First-principles data

HSE06 hybrid DFT gives half-Heusler NbIrGe a calculated E$_{g}$ of 1.29 eV.
HSE06 hybrid DFT predicts that Rb4TeO5 (P-1) has a calculated E$_{g}$ of 3.25 eV.
HSE06 hybrid DFT predicts that phenakite-type beryllium phosphorus nitride has a calculated E$_{g}$ of 5.59 eV.
HSE06 hybrid DFT gives SiPS (#62) a calculated E$_{g}$ of 1.48 eV.
HSE06 hybrid DFT gives AlBN$_{2}$ (#122) a calculated E$_{g}$ of 4.12 eV.
r2SCAN meta-GGA gives scheelite lanthanum niobate a calculated E$_{g}$ of 4.66 eV. In the lab, LaNbO4 (C2/c) shows an optical gap of 4.35 eV (from a fit that allows for excitons, at an unstated temperature, by diffuse reflectance, on a powder).
r2SCAN meta-GGA gives WPt$_{2}$ (#71) a calculated E$_{g}$ of 0.00 eV.
G0W0 with spin-orbit coupling gives Sr2AlSbO6 (Fm-3m) a calculated E$_{g}$ of 5.06 eV.
r2SCANh gives Li$_{2}$Ta$_{2}$OSeF$_{8}$ (#85) a calculated E$_{g}$ of 3.98 eV.
HSE06 hybrid DFT predicts that Ca$_{3}$PtP$_{2}$ (#62) has a calculated E$_{g}$ of 0.43 eV.
TASK predicts that tin monoxide (SnO) (#146) has a calculated E$_{g}$ of 2.58 eV. Measurements on SnO (P4/nmm) find a band gap of 0.7 eV.
HSE06 hybrid DFT gives Sr$_{3}$Ca$_{2}$Ge$_{2}$N$_{6}$ (#15) a calculated E$_{g}$ of 2.80 eV.
r2SCANh predicts that CuSiAsS (#160) has a calculated E$_{g}$ of 0.96 eV.
HSE06 hybrid DFT gives Hf$_{2}$Sn$_{4}$Ta$_{2}$O$_{13}$ (#20) a calculated E$_{g}$ of 2.33 eV.
HSE06 hybrid DFT predicts that BiCuTe2 (Pnma) has a calculated E$_{g}$ of 0.71 eV.
DD-r2SCANH with spin-orbit coupling gives CsAlS$_{2}$ (#15) a calculated E$_{g}$ of 5.36 eV.
HSE06 hybrid DFT predicts that calcium pyrotantalate (Ca$_{2}$Ta$_{2}$O$_{7}$) (#227) has a calculated E$_{g}$ of 3.79 eV.
HSEsol predicts that KYSnS$_{4}$ (#2) has a calculated E$_{g}$ of 2.53 eV.
r2SCAN meta-GGA predicts that Pt$_{3}$Al$_{4}$Si$_{4}$ (#72) has a calculated E$_{g}$ of 0.00 eV.
HSE06 hybrid DFT predicts that ThSiC$_{2}$ (#122) has a calculated E$_{g}$ of 0.89 eV.
HSE06 hybrid DFT predicts that Ag$_{6}$Nb$_{7}$S$_{13}$F (#173) has a calculated E$_{g}$ of 0.23 eV.
HSE06 hybrid DFT predicts that rock-salt lead telluride has a calculated E$_{g}$ of 1.19 eV. Measurements on it find a band gap of 0.29 eV (powder, diffuse reflectance).
HSE06 hybrid DFT gives BaInP$_{2}$N$_{5}$ (#19) a calculated E$_{g}$ of 3.77 eV.
r2SCAN meta-GGA predicts that NdO (Fm-3m) (remark: 4f levels left out) has a calculated E$_{g}$ of 0.00 eV. As measured, NdO (Fm-3m) has a band gap of 0 eV (NaCl type, metallic, no gap).